DFT results

1. KRbSn2O3 (space group R-3m): PBEsol B0 28 GPa
2. WCu2P2Cl2 (space group Fmm2): PBE+D3(BJ) B0 26 GPa
3. Al6NbTi (space group Cmmm): PET-OMAD-S (machine-learned potential) B0 108 GPa
4. Mo3ReSb2S4 (space group Pm): MACE-MPA-0 (machine-learned potential) B0 80 GPa
5. ordered GaTe0.5Se0.5 (space group P-6m2): MACE-MPA-0+D3(BJ) (machine-learned potential) B0 31 GPa
6. MnCo3 (space group P4/mmm): MEAM (force field) B0 187 GPa
7. ordered ZnTe0.5Se0.25S0.25 (space group P-42m): PBEsol B0 59 GPa
8. Sn2CuCo (space group P-3m1): PBEsol B0 116 GPa
9. InAgCs2BrCl5 (space group I4mm): PBEsol B0 31 GPa
10. Sn2AgCu2Co3 (space group Pmm2): PET-OMat-S (machine-learned potential) B0 116 GPa
11. barium zinc oxysulfide (space group Cmcm): MACE-MPA-0 (machine-learned potential) B0 61 GPa
12. ordered HgTe0.75Se0.25 (space group P-43m): Stillinger-Weber (force field) B0 44 GPa
13. B1 calcium selenide: LDA B0 57 GPa [experimental value: bulk modulus 51 GPa (equation of state)]
14. ordered Mg0.5Cd0.5Te (space group I-42d): MACE-MPA-0 (machine-learned potential) B0 33 GPa
15. Zn3S2Te (space group R3): SevenNet-0 (machine-learned potential) B0 56 GPa
16. Sn4S4Te3Se (space group P3m1): PET-MAD-S 1.6+D3(BJ) (machine-learned potential) B0 31 GPa